Calculated properties

Calculations on La3Ni10H17 (space group P-31m) with DFT (PBEsol) yield a heat of formation of -0.4 eV/atom. With DFT (PBE), we obtain for Sc2Zr3Si4 (space group P21/c) a heat of formation of -0.8 eV/atom. With r2SCAN+rVV10, we obtain for Y$_{3}$Pt$_{2}$P$_{2}$ (space group R-3m, #166) a heat of formation of -1.3 eV/atom. With r2SCAN meta-GGA, we obtain for K$_{3}$NaAlH$_{6}$ (space group P-3m1, #164) a heat of formation of -0.3 eV/atom. With r2SCAN meta-GGA, we obtain for BaFe$_{2}$Se$_{4}$ (space group I4/m, #87) a heat of formation of -1.0 eV/atom. With r2SCAN meta-GGA, we obtain for CaCuSnF (space group P4/nmm) a heat of formation of -1.7 eV/atom. With r2SCANh, we obtain for Na$_{2}$PdS$_{2}$ (space group Cmc2$_{1}$, #36) a heat of formation of -1.0 eV/atom. Calculations on iron chromium sulfide (FeCr$_{2}$S$_{4}$) (space group C2/m, #12) with DFT (PBE) yield a heat of formation of -0.6 eV/atom. Measurements on FeCr2S4 (Fd-3m) find a formation enthalpy of -488 kJ/mol (at 298 K, by galvanic cell measurements). Calculations on RbSbF6 (space group Fm-3m) with DFT (PBE) yield a heat of formation of -2.5 eV/atom. Calculations on VSiF6 (space group P-31c) with r2SCAN+U yield a heat of formation of -3.3 eV/atom. With r2SCAN meta-GGA, we obtain for K$_{2}$C$_{3}$O$_{7}$ (space group P1, #1) a heat of formation of -1.6 eV/atom. Calculations on KWF7 (space group Fmm2) with r2SCAN meta-GGA yield a heat of formation of -3.0 eV/atom.